PBEsol run on 27R-silicon carbide, uniaxially strained by +1% along [1-100] finished: mean atomic volume = 10.4 Å³ per atom; vs measured: unstrained SiC (27-layer polytype, R3m): volume = 10.34 Å³/atom (diffraction)
PBEsol run on Ag1 Co1 (P-6m2), FM state finished: mean atomic volume = 13.8 Å³ per atom